Within sX-LDA, SrCaNF in No. 160 is found to have a calculated lowest direct bandgap of 2.352 eV. SrPtH₄ (001) in No. 71 (10.5 Å slab) was studied in HSEsol, where its calculated lowest direct bandgap equals 2.785 eV. Within HISS, pyrite-type palladium pernitride (001) (9.7 Å slab) is found to have a calculated lowest direct bandgap of 0.715 eV. Measurements on bulk CaTaNO2 (alloy, Pnma) find a band gap of 2.6 eV. Within PBEsol, the (100) surface of CaTaNO2 in I4/mcm (10.9 Å film) is found to have a calculated lowest direct bandgap of 1.720 eV.